DFT results

- InN (indium(III) nitride), (10-10) plane strained biaxially by -4.5%, remaining dimensions unchanged: DFT (PBEsol) energy relative to the unstrained cell 66.12 meV/atom, mean in-plane stress, positive in tension -16.49 GPa
- Cd3ZnS3Te (space group R3m): BLYP energy of formation -0.66 eV/atom
- Nb2B (space group R3m, #160), fixed Zr2B cell: HISS calculated band gap 0.00 eV
- Rb2AgRhH6 (space group P-3m1): OFR2 calculated smallest direct gap 2.412 eV
- GaSc2YN4 (space group Pmmm, #47): HSEsol calculated smallest direct gap 1.532 eV
- MgAs2 (space group Pna2_1, #33): DFT (PBEsol) energy of formation -0.24 eV/atom
- MgZrPdAg (space group F-43m): DFT (PBEsol) elastic constant C44 46.07 GPa, Poisson's ratio (Hill average) 0.368, longitudinal speed of sound in a polycrystal 4.616 km/s, transverse speed of sound in a polycrystal 2.109 km/s, elastic Debye temperature 271.4 K
- RbAg2AuS2 (space group C2/m), +1.6% biaxial strain in the (010) plane: PET-OMat-S (machine-learned potential) volume 31.5 Å³/atom
- PtRh (space group P4/nmm, #129): DFT (PBEsol) (remark: without LO-TO splitting) top optical phonon 240 cm-1
- rutile vanadium(IV) oxide: vdW-DF-cx volume 9.7 Å³/atom; vs experimental value: volume 9.77 Å³/atom (diffraction)
- WFeF6 (space group Fm-3m, #225): r2SCAN meta-GGA volume 15.7 Å³/atom
- PtVS3Se (space group P3m1, #156): LDA (VWN) calculated band gap 0.00 eV
- CdScNaCl6 (space group P3, #143): SevenNet-l3i5 (machine-learned potential) energy of formation -1.58 eV/atom
- V7Ge (space group Pm-3, #200): DFT (PBEsol) volume 13.0 Å³/atom
- ordered Hf0.5Ti0.5Al (space group P4/mmm, #123), sheared by +4.5% between the [001] and [110] axes: DFT (PBEsol) density of states within about 0.2 eV of the Fermi level 0.825 states/eV per atom, mean Fermi velocity 4.040 10⁵ m/s, energy relative to the unstrained cell 12.08 meV/atom, shear stress 5.030 GPa
- Zr2SiAsTe2 (space group P-4m2, #115), fixed Zr2GeAsTe2 cell: HSE06+D3(BJ) density of states within about 0.2 eV of the Fermi level 0.222 states/eV per atom